Computed values

PdNiSi2 (space group P4mm, no. 99) | PBEsol | volume 13 Å3/atom
lanthanum lutetium oxide (LaLuO3) (space group P21/m, no. 11) | PBEsol | volume 14 Å3/atom
InGaPAs (space group P3m1) | PBEsol | volume 24 Å3/atom
RuCo3Si8 (space group C2/m), at 3 GPa | MACE-MPA-0 (machine-learned potential) | volume 13 Å3/atom
Si4C3Ge (space group Pmm2, no. 25), at 2 GPa | LDA | volume 13 Å3/atom
Sr2Fe2OS2F2 (space group I4/mmm, no. 139), under uniaxial strain of +2% in the [100] direction | PET-OMat-S (machine-learned potential) | volume 17 Å3/atom [experiment: unstrained Sr2Fe2OS2F2 (I4/mmm): volume = 16.32 Å³/atom (293 K, diffraction)]
MnFeCo3Ni3 (space group P4mm, no. 99), under uniaxial strain of +2% in the [110] direction | PET-OMat-S (machine-learned potential) | volume 11 Å3/atom
magnesium telluride (MgTe) (space group P63/mmc, no. 194) | LDA | volume 30 Å3/atom [experiment: MgTe (P63mc): volume = 32.42 Å³/atom (diffraction)]
CoNiB2 (space group P4/mmm, no. 123) | AM05 | volume 8 Å3/atom
KLiO8I2 (space group R-3m, no. 166) | PBE | volume 17 Å3/atom
titanium(IV) oxide (TiO2) (space group P3221, no. 154), +0.8% biaxial strain parallel to (0001) | GFN1-xTB (tight binding) | volume 17 Å3/atom [experiment: unstrained TiO2 (P42/mnm): volume = 10.38 Å³/atom (diffraction)]
hexagonal nickel sulphide | LDA | volume 12 Å3/atom [experiment: volume = 13.60 Å³/atom (diffraction)]
body-centered cubic elemental sodium | PBE | volume 37 Å3/atom [experiment: volume = 37.71 Å³/atom (5 K, diffraction)]
NbW2MoC4 (space group Cmm2) | MACE-MPA-0 (machine-learned potential) | volume 11 Å3/atom
TaMo2N3 (space group P-3m1, no. 164) | PBEsol | volume 10 Å3/atom
MoCoSi2 (space group P4/mmm, no. 123) | PBE | volume 12 Å3/atom
rock-salt SnP (space group Fm-3m) | LDA | volume 21 Å3/atom
Nb6CoCu (space group Pm-3) | r²SCAN | volume 16 Å3/atom
MgZn4SeTe4 (space group Imm2, no. 44), under uniaxial strain of +2.4% in the [001] direction | PBE | volume 29 Å3/atom
MoCu5 (space group R-3c, no. 167), +3% biaxial strain parallel to (0001) | PBEsol | volume 13 Å3/atom
MnCoPtNi (space group Pmmm, no. 47) | PBE | volume 13 Å3/atom
NbMoSe3Te (space group P3m1, no. 156) | LDA | volume 21 Å3/atom
SnNbS2Se2 (space group P-6m2, no. 187), at 1.5 GPa | PBE+D3(BJ) | volume 21 Å3/atom
Pt2Mg3 (space group P63/mmc, no. 194) | PBEsol | volume 20 Å3/atom